NbO2 [Fm-3m], at 6 GPa by PBEsol -> volume per atom 9.8 Å3/atom; vs lab value: NbO2 (I41/a) at ambient pressure: volume 11.59 Å³/atom (diffraction)
GeSi2 [#12], under uniaxial strain of +2.4% in the [100] direction by TPSS -> volume per atom 21.6 Å3/atom
Os2B3C [#31], at a pressure of 4 GPa by PBE -> maximum distance from B to its first-shell neighbors 1.888 Å, volume change -1.240 %
AlGa3InN5 [#44] by SevenNet-0 (machine-learned potential) -> B_0 169 GPa